Simulation summary

Ir2PtPdSi4 (Pm, monoclinic), in the unit cell of Ir2PtCoSi4; DFT (LDA); density of states within about 0.2 eV of the Fermi level: 0.220 states/eV per atom
TiSnS3Te (P3m1, trigonal); DFT (LDA); volume: 21.8 Å³ per atom
La2CuP2Se (P-6m2, hexagonal); MACE-MPA-0 (machine-learned potential) (remark: without LO-TO splitting); highest zone-center phonon frequency: 429 cm⁻¹
Ca2SrTi3O9 (Amm2, orthorhombic); GLLB-SC; calculated smallest direct gap: 4.417 eV
Na2CoGaO4 (P-3m1, trigonal), at 20 GPa; DFT-PBE; calculated smallest direct gap: 1.317 eV
1T-HfSe2 (P-3m1); rev-vdW-DF2; hole mass (harmonic mean over directions): 0.253 m_e
Ni2AsP2O10 (P21/m, monoclinic); PBE+U; lattice constant a: 4.749 Å; lattice constant b: 8.448 Å; lattice constant c: 9.177 Å; β of the conventional cell: 97.80 °
Ti3V3GeSi2 (P-62m, hexagonal), in the unit cell of Ti3Co3GeSi2; WC; density of states within about 0.2 eV of the Fermi level: 0.944 states/eV per atom
CdHgBr2I2 (P-4m2, tetragonal), +1% uniaxial deformation along [110]; PBE+D3(BJ); volume: 36.7 Å³ per atom
Mg2BiCl (R3m, rhombohedral); DFT-PBE; density: 4.372 g/cm³; mean distance to the nearest neighbour: 2.667 Å; lattice constant a: 4.912 Å; lattice constant c: 15.98 Å; mean distance from the Mg site to its 4 nearest neighbours: 2.821 Å
Rb3Sr (Pm-3m); DFT (LDA); density of states within about 0.2 eV of the Fermi level: 1.105 states/eV per atom; mean Fermi velocity: 4.475 10⁵ m/s
InAlPSb (Pmm2); PET-MAD-S 1.6 (machine-learned potential); elastic Debye temperature: 275.6 K
MoSnS4 (Cmmm); DFT-r2SCAN; volume: 21.2 Å³ per atom
MnPdNi2 (I4/mmm, tetragonal); DFT-PBE; density: 9.083 g/cm³; mean distance to the nearest neighbour: 2.616 Å; lattice constant a: 3.725 Å; lattice constant c: 7.346 Å; mean distance from the Mn site to its 12 nearest neighbours: 2.622 Å
NaLiTa2O6 (R32, rhombohedral); DFT-PBEsol; formation energy: -2.72 eV per atom
Cu2SnGeO6 (R3, rhombohedral); PBE+U+D3; largest spin moment on one atom: 0.643 μB
Cs2Rb4Mn2O5 (C2/m, monoclinic); PBE+U; lattice constant a: 7.373 Å; lattice constant b: 12.48 Å; lattice constant c: 7.308 Å; β of the conventional cell: 91.20 °
Li2Cr3BiO8 (R-3m, rhombohedral); PBE+U; volume: 11.6 Å³ per atom
brookite TiO2, biaxial ε∥ = +1.6%, (010) plane; PBE+U; hole mass (harmonic mean over directions): 1.621 m_e [experiment: unstrained TiO2 (anatase, I41/amd): hole mass = 0.8 m_e]
ordered Ge0.625Si0.375 (P3m1, trigonal); DFT-PBEsol; lowest optical phonon at the zone centre (negative if imaginary): 50.77 cm⁻¹
P, sheet, in-plane strain: +0.8%, biaxial; vdW-DF-C09; calculated smallest direct gap: 0.801 eV
CrMn2S3 (C2/m, monoclinic); DFT-HSE06; largest spin moment on one atom: 3.978 μB
ZnZrO3 (R3c, rhombohedral); SevenNet-0 (machine-learned potential); bulk modulus: 165 GPa
Bi2FeAlO6 (P4/mmm, tetragonal), at 3 GPa; optB88-vdW; density of states within about 0.2 eV of the Fermi level: 0.327 states/eV per atom; spin polarisation near the Fermi level: -60.85 %
CaRhO2S (P4/mmm, tetragonal); MACE-MPA-0 (machine-learned potential); bulk modulus: 84 GPa
A15 Cr3Pt, initial symmetry P42/mmc; DFT-PBEsol; volume: 12.3 Å³ per atom [experiment: volume = 13.08 Å³/atom (diffraction)]
PrBi2O4Br (P4/mmm, tetragonal); DFT-HSE06; net magnetic moment: 0.24 μB per atom
HfTaC2 (P4/mmm, tetragonal); PET-OMAD-S (machine-learned potential); lowest optical phonon at the zone centre (negative if imaginary): 152.3 cm⁻¹
TaNbSe5 (I4mm); DFT-PBE; density of states within about 0.2 eV of the Fermi level: 0.537 states/eV per atom
W2MoS6 (P3m1, trigonal), biaxial ε∥ = +3%, (0001) plane; GFN1-xTB (tight binding) (remark: doubtful: it relaxed to a cell whose proportions differ from the given one's by over 8%); lowest optical phonon at the zone centre (negative if imaginary): 19.94 cm⁻¹
TaAlN (P4/nmm); PET-OMat-S (machine-learned potential); formation energy: -0.61 eV per atom
MoV3O8 (C2/m), +1.5% biaxial strain in the (001) plane; SevenNet-l3i5 (machine-learned potential); volume: 11.0 Å³ per atom